DFT results

When Cu3GaAl2O6 (space group P-3m1) is calculated with hybrid DFT (HSE06), the calculated band gap is 3.0 eV.

We ran hybrid DFT (HSE06) on As$_{4}$BaCe$_{2}$Ra (space group No. 74) and found that its calculated band gap is 0.9 eV.

When Te$_{8}$Tl$_{4}$Zr$_{3}$ (space group No. 213) is calculated with hybrid DFT (HSE06), the calculated band gap is 1.3 eV.

We ran DFT (r2SCAN) on Al$_{6}$HgO$_{14}$Sr$_{4}$ (space group No. 121) and found that its calculated band gap is 3.5 eV.

We ran optB86b-vdW on Rb₂RuNOF₅ (space group I4mm, No. 107) and found that its calculated band gap is 1.8 eV.

When beta-NaVO3 (space group Pnma) is calculated with DD-r²SCANH, the calculated band gap is 6.2 eV. In the lab, NaVO3 (C2/c) shows a band gap of 3.1 eV (powder, 295 K, diffuse reflectance).

When BiInO3 (space group R3c) is calculated with DD-RSH-CAM with spin-orbit coupling, the calculated band gap is 4.5 eV.

We ran hybrid DFT (HSE06) on BaCdCsGaTe$_{4}$ (space group No. 15) and found that its calculated band gap is 1.7 eV.

When GaLi$_{2}$Pt$_{3}$ (space group No. 164) is calculated with DFT (r2SCAN), the calculated band gap is 0.0 eV.

We ran DFT (r2SCAN) on Hf$_{15}$O$_{31}$Sr (space group No. 1) and found that its calculated band gap is 3.7 eV.

We ran hybrid DFT (HSE06) on HfLi$_{2}$MgNb$_{2}$O$_{18}$W$_{3}$ (space group No. 1) and found that its calculated band gap is 4.5 eV.

When pyrite-type MgO$_{2}$ is calculated with TASK, the calculated band gap is 5.3 eV. Experiment gives MgO2 (Pa-3) an optical gap of 4.41 eV (nanostructure, UV-Vis absorption).

We ran r²SCAN+rVV10 on Sc2SnTe (space group R-3m) and found that its calculated band gap is 0.0 eV.

When O$_{6}$Pt$_{2}$Ti (space group No. 58) is calculated with hybrid DFT (HSE06), the calculated band gap is 1.9 eV.

We ran evGW0 on InScSe$_{2}$ (space group No. 166) and found that its calculated band gap is 1.0 eV.

We ran hybrid DFT (HSE06) on Ir2Pt (space group Pnma) and found that its calculated band gap is 0.0 eV.